Simulation summary

| Formula | Symmetry | System | expt. | Method | Remark | Volume [Å³ per atom] |
|---|---|---|---|---|---|---|
| TiPd$_5$ | Cmmm | - | - | GGA-PBEsol | - | 14.5 |
| WVRh$_6$ | P$\bar{6}$m2 | - | - | r²SCAN | - | 13.7 |
| Cd$_2$Hg$_2$SeS$_3$ | C2 | - | - | vdW-DF3-opt2 | - | 26.7 |
| Ir$_3$Rh | Pm$\bar{3}$m | - | - | LDA | - | 13.7 |
| beta-Ga$_2$O$_3$ | C2/m | +2.4% biaxial strain in the (100) plane | unstrained Ga2O3 (C2/m): volume 10.44 Å³/atom (273 K, diffraction) | GGA-PBEsol | - | 10.7 |
| AuBe5-type ZrCu$_5$ | - | - | - | SCAN+rVV10 | - | 12.9 |
| LaY$_3$Se$_8$ | Cm | - | - | PET-OMAD-S+D3(BJ) (machine-learned potential) | - | 25.4 |
| NaZn2AlSe3S | Cm | - | - | r²SCAN | - | 23.6 |
| tetragonal SSeTe2Zn4 | I-42m, no. 121 | - | - | AM05 | - | 24.4 |
| CaBePH | P3m1 | - | - | HSE | - | 13.5 |
| LiFeO$_2$ | P2/c | - | - | HSE | - | 9.0 |
| AlZn$_3$GaSe$_6$ | R3m | - | - | LDA | - | 21.9 |
| SrFe$_2$O$_6$ | P$\bar{3}$1m | - | - | GGA-PBEsol | not the ground state | 12.2 |
| SrScIn | P4/nmm | - | - | r²SCAN+SOC | - | 32.3 |
| Al$_3$PTe$_2$ | I4/mmm | - | - | GGA-PBEsol | - | 21.9 |
| SrCdSn | P63mc | - | - | PET-OMat-S (machine-learned potential) | - | 29.8 |
| Na$_2$LiTaS$_4$ | P$\bar{4}$2m | -2% uniaxial strain along [100] | - | GGA-PBEsol | - | 35.0 |
| Ag2CS3 | P21/m | - | - | HSEsol | - | 20.5 |
| Cd$_4$Zn$_2$Se$_5$Te | P3m1 | - | - | r²SCAN | - | 27.8 |
| In7Sn2 | P-31m | +0.8% biaxial strain in the (11-20) plane | - | HSE12s | - | 27.0 |
| In$_4$PAs$_2$Sb | P$\bar{4}$m2 | - | - | PET-OMAD-S (machine-learned potential) | - | 29.0 |
| ScHfZnSn | P4mm | - | - | GGA-PBEsol | - | 19.5 |
| CdI2-type NiO$_2$ | - | +0.8% uniaxial strain along [1-100] | - | vdW-DF2 | doubtful: it relaxed to a cell whose proportions differ from the given one's by over 8% | 10.7 |
| MgCdCu2 | Fm-3m | - | - | HSE | - | 15.8 |
| Al$_4$N$_3$P | Cm | - | - | r²SCAN-L | - | 12.4 |
| VRu$_3$ | Pmm2 | - | - | r²SCAN | - | 13.4 |
| Pd$_2$GaSi | P4/mmm | - | - | GGA-PBEsol | - | 14.1 |
| SrPbHgO$_2$ICl | Cm | - | - | HISS+SOC | - | 24.8 |
| Ruddlesden-Popper Ba2ZrO4 | I4/mmm | +2% uniaxial strain along [100] | unstrained Ba2ZrO4 (I4/mmm): volume 17.16 Å³/atom (diffraction) | GGA-PBEsol | - | 16.8 |
| WCu$_4$ | I4/mmm | - | - | GGA-PBEsol | - | 12.3 |
| Ca$_2$RhLiN | P4/mmm | - | - | r²SCAN | - | 19.4 |
| AgCuF6 | P312 | - | - | PET-OMat-S (machine-learned potential) | - | 12.7 |